Calculated properties

Q: What does PBEsol give for Ag$_2$GeHgSeTe$_3$ (space group No. 8) (Cm chemical order, 50% hetero-pairs)?
A: The mean density of states in a window of roughly ±0.4 eV centred on E$_F$ is 0.164 states/eV per atom.

Q: What does r²SCAN give for GePtZr (space group No. 62) ((001) plane strained biaxially by +0.5%)?
A: The mean density of states in a window of roughly ±0.4 eV centred on E$_F$ is 0.247 states/eV per atom, the E$_{strain}$ is 0.747 meV atom⁻¹ and the mean in-plane stress σ$_∥$ (positive = tensile) is 1.520 GPa.

Task: estimate the r²SCAN result for tetragonal LaCrO4 (lanthanum chromate(V)) (space group I41/a) (with the lattice vectors of LaMoO4).
Answer: mean density of states in a window of roughly ±0.4 eV centred on E$_F$ 0.282 states/eV per atom, spin polarisation near the Fermi level 99.98 % and maximum local spin moment 0.990 Bohr magnetons

Task: estimate the PBEsol+SOC result for Fe2PtNi9 (space group P4/mmm).
Answer: mean density of states in a window of roughly ±0.4 eV centred on E$_F$ 1.079 states/eV per atom, maximum local spin moment 2.830 Bohr magnetons and magnitude of the largest atomic orbital magnetic moment 0.083 Bohr magnetons

Q: What does LDA give for YPd2Bi (space group Fm-3m)?
A: The mean density of states in a window of roughly ±0.4 eV centred on E$_F$ is 0.340 states/eV per atom.

Task: estimate the PBEsol result for Al$_5$MnOs$_6$ (space group No. 65) (fixed MnFe$_6$Al$_5$ cell).
Answer: mean density of states in a window of roughly ±0.4 eV centred on E$_F$ 0.497 states/eV per atom

Q: What does r²SCAN give for La12Zn3Al (space group P4/mmm)?
A: The mean density of states in a window of roughly ±0.4 eV centred on E$_F$ is 1.198 states/eV per atom.

Task: estimate the PBEsol result for Al$_2$La$_3$O$_9$Ti (space group No. 164) (at 6 GPa).
Answer: mean density of states in a window of roughly ±0.4 eV centred on E$_F$ 0.328 states/eV per atom, spin polarisation near the Fermi level 43.10 % and maximum local spin moment 0.496 Bohr magnetons

Task: estimate the r²SCAN result for TiCr2RuC2 (space group P63/mmc).
Answer: mean density of states in a window of roughly ±0.4 eV centred on E$_F$ 0.770 states/eV per atom

Q: What does PBEsol give for Ge$_4$Hf$_4$MoTaZr$_2$ (space group No. 107)?
A: The mean density of states in a window of roughly ±0.4 eV centred on E$_F$ is 0.679 states/eV per atom, the Hill-averaged shear modulus G$_H$ is 38.07 GPa, the E$_{Hill}$ is 105.0 GPa, the elastic constant C$_{11}$ is 236.6 GPa, the elastic constant C$_{12}$ is 90.79 GPa and the elastic constant C$_{13}$ is 90.75 GPa.

Task: estimate the PBEsol result for Ge$_3$Si$_5$W$_4$ (space group No. 8) ((010) plane strained biaxially by +1.2%).
Answer: mean density of states in a window of roughly ±0.4 eV centred on E$_F$ 0.191 states/eV per atom, E$_{strain}$ 6.641 meV atom⁻¹ and mean in-plane stress σ$_∥$ (positive = tensile) 6.127 GPa

Q: What does M06-SX give for C$_3$GeSi$_3$Sn (space group No. 156) ([0001] axis strained uniaxially by -2%)?
A: The mean density of states in a window of roughly ±0.4 eV centred on E$_F$ is 0.070 states/eV per atom.

Task: estimate the BEEF-vdW result for Pb$_2$Si$_5$Sn$_7$ (space group No. 160).
Answer: mean density of states in a window of roughly ±0.4 eV centred on E$_F$ 0.174 states/eV per atom

Q: What does PBEsol give for CoNiCu3 (space group Cm) (+1.8% shear strain between [001] and [010])?
A: The mean density of states in a window of roughly ±0.4 eV centred on E$_F$ is 0.704 states/eV per atom, the spin polarisation near the Fermi level is -47.76 %, the maximum local spin moment is 1.639 Bohr magnetons, the E$_{strain}$ is 1.287 meV atom⁻¹ and the τ is 2.084 GPa.

Task: estimate the AM05 result for bcc Fe (space group Im-3m) (spins up-up-down).
Answer: mean density of states in a window of roughly ±0.4 eV centred on E$_F$ 1.281 states/eV per atom, spin polarisation near the Fermi level 11.46 %, maximum local spin moment 2.000 Bohr magnetons and energy relative to the FM-initialized state 125.4 meV per Fe atom
As measured, Fe (Im-3m) has an ordered moment of 2.2 μB (for Fe, polarized neutron diffraction).

Q: What does r²SCAN give for Cu$_2$NbSn$_4$Zr (space group No. 8) (at 16 GPa)?
A: The mean density of states in a window of roughly ±0.4 eV centred on E$_F$ is 0.278 states/eV per atom.

Task: estimate the PBEsol result for CaLa$_5$S$_8$ (space group No. 82).
Answer: mean density of states in a window of roughly ±0.4 eV centred on E$_F$ 0.522 states/eV per atom, Hill-averaged shear modulus G$_H$ 40.10 GPa, E$_{Hill}$ 102.9 GPa, elastic constant C$_{11}$ 145.5 GPa, elastic constant C$_{12}$ 43.34 GPa and elastic constant C$_{13}$ 48.84 GPa

Q: What does HSE06 give for Mo$_2$S$_8$TaZr (space group No. 25) ((010) plane strained biaxially by +1%)?
A: The mean density of states in a window of roughly ±0.4 eV centred on E$_F$ is 0.262 states/eV per atom.

Q: What does HSEsol give for Ti5Al11 (space group P4mm) (+2.4% uniaxial strain along [110])?
A: The mean density of states in a window of roughly ±0.4 eV centred on E$_F$ is 0.318 states/eV per atom.

Task: estimate the AM05 result for Al$_2$Cu$_3$Nb (space group No. 194).
Answer: mean density of states in a window of roughly ±0.4 eV centred on E$_F$ 0.387 states/eV per atom

Task: estimate the PBEsol+SOC result for AmS2 (space group P21/m) (remark: not the ground state).
Answer: mean density of states in a window of roughly ±0.4 eV centred on E$_F$ 1.258 states/eV per atom, maximum local spin moment 5.577 Bohr magnetons and magnitude of the largest atomic orbital magnetic moment 1.352 Bohr magnetons

Q: What does r²SCAN give for InNb$_2$Sn$_3$ (space group No. 43)?
A: The mean density of states in a window of roughly ±0.4 eV centred on E$_F$ is 0.464 states/eV per atom.

Q: What does r²SCAN give for CoO$_6$PdSr (space group No. 162) ([0001] axis strained uniaxially by +2%) (remark: doubtful)?
A: The mean density of states in a window of roughly ±0.4 eV centred on E$_F$ is 0.471 states/eV per atom, the spin polarisation near the Fermi level is -0.07 % and the E$_{strain}$ is -6.416 meV atom⁻¹.

Q: What does r2SCAN+D3(BJ) give for triclinic C12H12Cl4AuN2 (space group #2) (under an applied pressure of 0.5 GPa)?
A: The mean density of states in a window of roughly ±0.4 eV centred on E$_F$ is 0.117 states/eV per atom.

Task: estimate the r2SCAN+rVV10 result for In$_2$Ni$_5$ (space group No. 66) ((001) plane strained biaxially by -3%).
Answer: mean density of states in a window of roughly ±0.4 eV centred on E$_F$ 0.841 states/eV per atom, E$_{strain}$ 20.13 meV atom⁻¹ and mean in-plane stress σ$_∥$ (positive = tensile) -8.088 GPa

Task: estimate the r²SCAN result for Ir$_8$MoNiTa$_2$ (space group No. 156).
Answer: mean density of states in a window of roughly ±0.4 eV centred on E$_F$ 0.748 states/eV per atom

Task: estimate the r2SCAN+SOC result for Al$_4$CaCuPtSr (space group No. 1).
Answer: mean density of states in a window of roughly ±0.4 eV centred on E$_F$ 0.395 states/eV per atom

Q: What does optPBE-vdW give for FeO$_4$W (space group No. 2)?
A: The mean density of states in a window of roughly ±0.4 eV centred on E$_F$ is 0.474 states/eV per atom, the spin polarisation near the Fermi level is -99.79 % and the maximum local spin moment is 3.545 Bohr magnetons.
In experiments on FeO4W (P2/c), the ordered moment is 4.75 μB (for Fe, at 30 K, by neutron diffraction, on a powder).

Q: What does MS0 give for AuMnZn$_6$ (space group No. 123) (moments aligned ferromagnetically)?
A: The mean density of states in a window of roughly ±0.4 eV centred on E$_F$ is 0.294 states/eV per atom, the spin polarisation near the Fermi level is -22.86 % and the maximum local spin moment is 3.445 Bohr magnetons.

Task: estimate the PBEsol result for Al$_3$Ru$_4$Ti (space group No. 65) (remark: doubtful: it relaxed to a cell whose proportions differ from the given one's by over 8%).
Answer: mean density of states in a window of roughly ±0.4 eV centred on E$_F$ 0.741 states/eV per atom and relative energy E$_{rel}$ (reference: I4/mmm ordering) 2.666 meV atom⁻¹

Q: What does LDA give for CoFe$_{10}$Pd (space group No. 12)?
A: The mean density of states in a window of roughly ±0.4 eV centred on E$_F$ is 0.849 states/eV per atom, the spin polarisation near the Fermi level is -21.91 % and the maximum local spin moment is 2.701 Bohr magnetons.

Q: What does HSE06 give for AuCuPd$_2$Sn$_4$ (space group No. 162)?
A: The mean density of states in a window of roughly ±0.4 eV centred on E$_F$ is 0.293 states/eV per atom.